DFT results

SnSi2Ge3 (P3m1), (11-20) surface, 4.1 Å film, hydrogen-capped by GGA-PBE → electron affinity χ 2.9 eV
(11-20) CuGaPCl surface (R3m), 3.9 Å film by revPBE+D3(BJ) → electron affinity χ 3.0 eV
alumotantite (AlTaO4), (010) face, 5.6 Å film by HSE06@PBE → electron affinity χ 2.4 eV
ordered PtSe1.5S0.5, isolated sheet by GGA-PBEsol → electron affinity χ 4.4 eV
(100) ordered Si0.5Ge0.5 surface (Iba2), 6.8 Å film, hydrogen-capped by GGA-PBE → electron affinity χ 3.7 eV
Bi4Sb2STe8 (C2/m), isolated sheet, 2 layers by rVV10 → electron affinity χ 4.8 eV
InAlN2 (P3m1), (11-20) surface, 5.0 Å film by HSE06@PBE → electron affinity χ 4.3 eV
ZrO2 (P42/nmc), (100) surface, 10.8 Å film by LAK → electron affinity χ 2.1 eV; vs experiment: ZrO2 (phase not stated): electron affinity = 2.4 eV
alpha-GeSe, isolated sheet, 1 layer by rev-vdW-DF2 → electron affinity χ 3.5 eV; vs experiment: GeSe (Pnma): electron affinity = 4.27 eV (ionisation energy less the band gap)
(010) BaZnF4 surface (Cmc21), 14.6 Å film by r2SCAN+D3(BJ)-ATM → electron affinity χ 2.1 eV
4H-SnS2 (P63mc), sheet, 1 layer by HSE06@PBE → electron affinity χ 4.9 eV; vs experiment: SnS2 (P-3m1): electron affinity = 4.24 eV
BAs (P-6m2), isolated sheet, 1 layer by GGA-PBE → electron affinity χ 4.2 eV
(10-10) ZrSiC2 surface (P63mc), 11.5 Å film by GGA-PBEsol → electron affinity χ 3.0 eV
Bi2S3 (R-3m), isolated sheet, 1 layer by rev-vdW-DF2 → electron affinity χ 5.5 eV
(100) PbRuO4 surface (P-421m), 4.7 Å film by DFT-LDA → electron affinity χ 5.5 eV
MoSeTe, isolated sheet by HSE (remark: doubtful) → electron affinity χ 3.4 eV